DFT results

Task: estimate the BLYP result for columbite-(Mn) (Nb2MnO6).
Answer: spin moment of Mn 4.03 μB

Q: What does r²SCAN0 give for MnPb2O4 [#114]?
A: The spin moment of Mn is 2.62 μB.

Q: What does revPBE+D3 give for BaMn2Sb2 [I4/mmm] (remark: D3 may have made this false)?
A: The spin moment of Mn is 3.68 μB.
As measured, BaMn2Sb2 (I4/mmm) has an ordered moment of 3.83 μB (tetragonal ThCr2Si2-type, single crystal, for Mn, 6 K, single-crystal neutron diffraction).

Q: What does r²SCAN0 give for pyrite-type MnTe2?
A: The spin moment of Mn is 4.62 μB.
As measured, it has an ordered moment of 5 μB (pyrite, for Mn).

Q: What does r²SCAN+rVV10 give for Mn2CaO4 marokite?
A: The spin moment of Mn is 3.17 μB.
Experiment gives it an ordered moment of 3.6 μB (orthorhombic, for Mn, 4.2 K).

Q: What does optB88-vdW give for MnCuO2 [#12]?
A: The spin moment of Mn is 3.10 μB.
In experiments on MnCuO2 (C2/m), the ordered moment is 3.03 μB (for Mn, 4 K, neutron powder diffraction).

Q: What does GGA-PBE give for tetragonal Mn2B?
A: The spin moment of Mn is 1.24 μB and the spin moment of B is 0.00 μB.

Q: What does rVV10 give for MnBaF4 [#36]?
A: The spin moment of Mn is 4.07 μB.
In experiments on it, the ordered moment is 4.8 μB (for Mn, neutron diffraction).